At the GGA-PBEsol level, SrLaInO4 (space group I4mm) shows a CBM effective mass of 0.37 mₑ.
At the PET-OMat-S (machine-learned potential) level, Mg2HgTe3 (space group Imm2, orthorhombic) shows a softest optical mode frequency at q = 0 (negative if unstable) of 28.91 cm-1.
At the HSE level, Ga2InN3 (space group P-3m1, trigonal) shows a calculated band gap of 1.4 eV.
At the MACE-MPA-0+D3(BJ) (machine-learned potential) level, 2H-germanium (biaxially strained by -2.4% in the (10-10) plane) (remark: without LO-TO splitting) shows a highest phonon wavenumber at q = 0 (without LO–TO splitting) of 302 cm-1. Experimentally, unstrained Ge (4-layer polytype, P63/mmc) has a highest zone-centre phonon of 299 cm⁻¹ (powder, Raman).
According to MACE-MPA-0 (machine-learned potential), trirutile cobalt tantalate has a volume of 12 Å³/atom. Measurements on it find a volume of 11.43 Å³/atom (diffraction).
According to rev-vdW-DF2, ordered Sn0.75Ge0.25O (space group Cm, monoclinic) has a volume of 17 Å³/atom.
At the PET-OMat-S (machine-learned potential) level, ZnCdTe2 (space group P-4m2) (+1.2% biaxial strain in the (001) plane) shows an E_strain of 1.272 meV per atom and an average in-plane stress (σxx + σyy)/2 (tensile > 0) of 0.514 GPa.
According to GGA-PBE, CaMnBiBr (space group Pmm2, orthorhombic) (remark: not the ground state; doubtful) has a D(E) averaged from about 0.2 eV below to about 0.2 eV above EF of 0.287 states/eV per atom and a spin polarization P close to the Fermi level of -55.58 %.
According to GGA-PBEsol, cuprite cuprous oxide (remark: without LO-TO splitting) has a highest phonon wavenumber at q = 0 (without LO–TO splitting) of 659 cm-1. Measurements on it find a highest zone-centre phonon of 605 cm⁻¹ (cuprite, single crystal, infrared reflectance with Kramers-Kronig transformation).
At the GGA-PBEsol level, CdZnW2O8 (space group P2) (+1% uniaxial strain along [010]) shows a CBM effective mass of 1.75 mₑ.
At the GGA-PBEsol level, K2AgCl3 (space group P-3m1, trigonal) shows a volume of 26 Å³/atom.
At the HSE06@PBE level, orthorhombic zinc silicon nitride (space group Pna21, orthorhombic) (biaxially strained by +1% in the (010) plane) shows a calculated band gap of 4.6 eV.
At the rev-vdW-DF2 level, iron(II) sulfide (FeS) (space group P4/nmm, tetragonal) shows a D(E) averaged from about 0.2 eV below to about 0.2 eV above EF of 0.543 states/eV per atom and an average vF of 3.078 10⁵ m/s.
According to PET-OMAD-S (machine-learned potential), rock-salt BaS (space group Fm-3m) (-1% uniaxial strain along [110]) has an E_strain of 0.507 meV per atom and a σ (uniaxial, tension positive) of -0.501 GPa.
At the GGA-PBE level, ferroelectric orthorhombic hafnium oxide (uniaxial [010] strain of -1.6%) shows a calculated smallest valence-to-conduction band gap at the same k-point of 4.532 eV. When unstrained HfO2 (monoclinic, P21/c) is measured, the smallest direct gap is 5.61 eV (powder, 300 K, diffuse reflectance).
At the GGA-PBEsol level, LuAgS2 (space group I41/amd, tetragonal) shows a CBM effective mass of 0.25 mₑ.